Simulation summary

## Mn2YKO6 in P-6m2, No. 187
SevenNet-l3i5 (machine-learned potential) results
cell volume per atom: 12.3 Å³/atom

## Ni3PtSiGe3 in Pm, No. 6, -1.2% equibiaxial strain in (001)
PET-OMat-S (machine-learned potential) results
cell volume per atom: 14.0 Å³/atom

## Ni2In3 in P-3m1, +2% biaxial strain in the (0001) plane
PET-OMat-S (machine-learned potential) results
cell volume per atom: 18.7 Å³/atom
measured: unstrained Ni2In3 (P-3m1): volume 17.65 Å³/atom (diffraction)

## PdAg in P3m1, No. 156, -2.4% equibiaxial strain in (11-20)
PET-OMat-S (machine-learned potential) results
cell volume per atom: 16.1 Å³/atom

## wurtzite aluminum antimonide
PET-OMat-S (machine-learned potential) results
cell volume per atom: 30.2 Å³/atom
measured: AlSb (F-43m): volume 28.86 Å³/atom (diffraction)

## ZnCa2N2 in I4/mmm, No. 139, uniaxial [110] strain of +1.2%
PET-MAD-S 1.6 (machine-learned potential) results
cell volume per atom: 16.1 Å³/atom
measured: unstrained ZnCa2N2 (I4/mmm): volume 16.26 Å³/atom (diffraction)

## rhombohedral perovskite lanthanum aluminate
PBEsol results
cell volume per atom: 10.8 Å³/atom
measured: volume 11.05 Å³/atom (diffraction)

## orthorhombic tridymite (SiO2) in C2221, +1.5% uniaxial strain along [010]
non-SCC DFTB (tight binding) results
cell volume per atom: 14.0 Å³/atom
measured: unstrained SiO2 (C2221): volume 15.08 Å³/atom (diffraction)

## hexagonal palladium silicide
r²SCAN results
cell volume per atom: 14.1 Å³/atom
measured: volume 13.94 Å³/atom (diffraction)

## MnFePdNi5 in P4/mmm
MACE-MPA-0 (machine-learned potential) results
cell volume per atom: 12.0 Å³/atom

## VSr2ScO6 in P4/mmm, No. 123, pressure: 2 GPa
PBE results
cell volume per atom: 12.6 Å³/atom

## SnAuMgLi in F-43m, No. 216
r²SCAN results
cell volume per atom: 18.2 Å³/atom
measured: volume 16.89 Å³/atom (diffraction)

## NbTaC2 in Pmma, No. 51
PBE results
cell volume per atom: 11.2 Å³/atom

## AlFeLa2O6 in C2/m, No. 12
PBE results
cell volume per atom: 11.9 Å³/atom

## VTi2HfS8 in Pmmm, No. 47, +2% equibiaxial strain in (100)
SevenNet-0 (machine-learned potential) results
cell volume per atom: 20.7 Å³/atom

## NbMoN2 in P3m1
AM05 results
cell volume per atom: 10.2 Å³/atom